First-principles data

| Crystal | Space group | System | Functional | Remark | Result | expt. |
|---|---|---|---|---|---|---|
| Ti4ZnInN2 | P-6m2 | - | DFT (r2SCAN) | - | average volume per atom 13.7 Å^3/atom | - |
| Tl2SBr2Cl4 | I4/mmm | - | DFT (LDA) | doubtful | directionally averaged hole effective mass (harmonic mean) 0.836 m₀ | - |
| Ba2PtSe | P4/mmm | - | DFT (r2SCAN) | - | theoretical electronic band gap 1.61 eV | - |
| VTiN | P4/mmm | - | SCAN+rVV10 | - | average volume per atom 11.3 Å^3/atom | - |
| SnRhNb | F-43m | uniaxial strain ε = +0.75% along [111] | DFT (r2SCAN) | - | a-axis lattice constant 6.174 Å; theoretical density 8.877 g/cm^3; mean nearest-neighbor separation 2.669 Å; minimum first-shell distance around Rh 2.667 Å; longest Rh–neighbour distance in the first coordination sphere 2.692 Å; avg. transverse strain εT -0.232 % | unstrained SnRhNb (AgAsMg type, F-43m): density = 9.06 g/cm³ (powder, X-ray density); unstrained SnRhNb (F-43m): a = 6.132 Å (diffraction) |
| ZrGa2In | P4/mmm | - | DFT-PBEsol | - | ΔHf -0.40 eV atom⁻¹ | - |
| V2CN | P3m1 | - | DFT-PBEsol | - | ΔHf -0.85 eV atom⁻¹ | - |
| Li2TeIBr5 | Cm | uniaxial strain ε = -1% along [100] | HSE06+D3 | - | average volume per atom 29.8 Å^3/atom | - |
| YAu2Tl | Fm-3m | - | mBEEF | - | D(E) averaged from about 0.2 eV below to about 0.2 eV above EF 0.406 states/eV per atom; mean Fermi velocity ⟨vF⟩ 9.125 10⁵ m/s | - |
| Mo2ZrO8 | C2/c | uniaxial strain ε = +2% along [100] | DFT-PBEsol | - | static relative permittivity 14.4 | - |
| A15 IrNb3 | - | - | hybrid DFT (HSE06) | without LO-TO splitting | highest Γ-point phonon frequency 333 1/cm | - |
| MgCaRb2As2 | P-4m2 | - | SOGGA | - | C33 37.76 GPa; C44 9.83 GPa; Poisson's ratio (Voigt–Reuss–Hill average) 0.255; longitudinal wave speed cL in a polycrystal 3.587 km/s; transverse acoustic velocity vT in polycrystalline form 2.057 km/s; θD^el 217.3 K | - |
| GeSi2 | I-4m2 | ε_biax = -3% in the (001) plane | hybrid DFT (HSE06) | - | theoretical electronic band gap 0.76 eV | - |
| HgMg3O4 | P4/mmm | - | SevenNet-l3i5 (machine-learned potential) | - | ΔHf -1.90 eV atom⁻¹ | - |
| Rb2Ca2SbBi | P4mm | +3% strain along the [100] axis, no transverse cell relaxation | DFT-PBEsol | - | lowest q = 0 optical phonon frequency ν_opt (minus sign if imaginary) 38.42 1/cm | - |
| GaHg2Ag | R3m | - | DFT-PBEsol | - | lowest q = 0 optical phonon frequency ν_opt (minus sign if imaginary) 36.22 1/cm | - |